First-principles data

DFT (PBE) predicts that a neutral vacancy on the titanium sublattice (VTi) in TiTaNi₄ (F-43m, #216) (24 atoms per supercell) has a density of states within about 0.4 eV of the Fermi level of 1.111 states/eV per atom. Measurements on GeSe (Pnma) find a smallest direct gap of 1.52 eV (nanostructure, 4 layers, diffuse reflectance). DFT (PBE) predicts that a sheet of alpha-GeSe (Pnma) (5 layers) has a calculated smallest direct gap of 0.863 eV. Measurements on YTaO4 (P2/c) find a volume of 12.25 Å³/atom (diffraction). MACE-MPA-0+D3(BJ) (machine-learned potential) gives M'-YTaO4 (P2/c) a volume of 12.4 Å³ per atom. In experiments on RbH (Fm-3m), the volume is 27.35 Å³/atom (298 K, diffraction). DFT (PBE) predicts that rock-salt RbH has a volume of 27.4 Å³ per atom. DFT-LDA predicts that a nanosheet of molybdomenite (PbSeO₃) (1L) has an electron affinity of 2.67 eV. PET-MAD-S 1.6 (machine-learned potential) predicts that Al6P5As (Pmm2) has a volume of 20.9 Å³ per atom. DFT-LDA gives BaZnAsF (P4/nmm) (remark: doubtful: it includes the strain energy of another functional's geometry) a formation energy of -1.97 eV per atom. rev-vdW-DF2 gives NbW₂MoSe₈ (Pmm2, #25) a density of states within about 0.4 eV of the Fermi level of 0.271 states/eV per atom. SCAN predicts that CaMg₂WO₆ (P2₁/c, #14) has a calculated band gap of 3.30 eV. DFT-LDA predicts that ordered InTe₀.₂₅Se₀.₅S₀.₂₅ (Pm, #6) (remark: doubtful: it includes the strain energy of another functional's geometry) has a formation energy of -0.44 eV per atom. MACE-MPA-0 (machine-learned potential) gives ordered Na₀.₅Li₀.₅Ta₀.₅Nb₀.₅O₃ (C2, #5) a formation energy of -2.68 eV per atom. r²SCAN+D3(BJ) gives a (11-20)-oriented surface of ordered ZnS₀.₅Te₀.₅ (P3m1, #156) (8.1 Å thin film) an ionization potential of 5.71 eV. DFT (PBE) predicts that Mg₄Cd₂SSe₂Te₃ (Cm, #8) has a volume of 30.6 Å³ per atom. DFT (r2SCAN) predicts that MgZnO2 (P3m1) has a volume of 11.8 Å³ per atom. DFT (PBEsol) gives cobalt substituting for indium (CoIn) in ordered Sc₀.₅In₀.₅N (P4/mmm, #123) (1 of 8 replaced) a lattice constant a of 3.193 Å, a lattice constant c of 4.558 Å, a mean distance from the doped site to its 6 nearest neighbours of 2.134 Å and a change in volume per atom of -2.677 %. Measurements on Ag (Fm-3m) find a work function of 4.74 eV. DFT (r2SCAN) gives a (0001)-oriented surface of 4H hexagonal Ag (4.7 Å thin film) (remark: doubtful) a work function of 4.63 eV. SCAN gives a neutral vacancy on the sulfur sublattice (VS) (site 1 of 3) in ordered CdS₀.₅Se₀.₅ (Cm, #8) (relative to the pure elements, supercell of 36 atoms) (remark: doubtful: it includes the strain energy of another functional's geometry) a formation energy of 3.03 eV. HSE06@PBE predicts that the (001) surface of NaMgF3 (Pnma) (5.4 Å film) has an electron affinity of 1.75 eV. DFT (PBE) predicts that carbon substituting for nitrogen (CN) (site 6 of 6) in GaAl₅N₆ (Cm, #8) (16.7% C doping) has a lattice constant a of 16.68 Å, a lattice constant b of 3.111 Å, a lattice constant c of 5.139 Å, a mean distance from the doped site to its 4 nearest neighbours of 2.004 Å and a change in volume per atom of 2.652 %. DFT (r2SCAN) predicts that the (001) surface of W2MoSi6 (C222) (13.2 Å film) has a work function of 4.20 eV. DFT (PBEsol) predicts that a (110)-oriented surface of AlCu (P4/mmm, #123) (7.9 Å thin film) has a density of states within about 0.2 eV of the Fermi level of 0.468 states/eV per atom. DFT (PBEsol) predicts that a (11-20)-oriented surface of GaAlNAs (P3m1, #156) (3.5 Å thin film) has an ionization potential of 5.39 eV. DFT (r2SCAN) gives carbon substituting for nitrogen (CN) (site 3 of 4) in ordered Al₀.₅In₀.₅N (Cm, #8) (1 of 16 replaced) a lattice constant a of 12.22 Å, a lattice constant b of 3.288 Å, a lattice constant c of 5.808 Å, a mean distance from the doped site to its 4 nearest neighbours of 2.081 Å and a change in volume per atom of 0.805 %. SevenNet-l3i5 (machine-learned potential) predicts that Au substituting for Pd (site 1 of 3) in Pt2Pd4Si3 (Amm2) (1 in 16) has a substitution energy of 1.33 eV.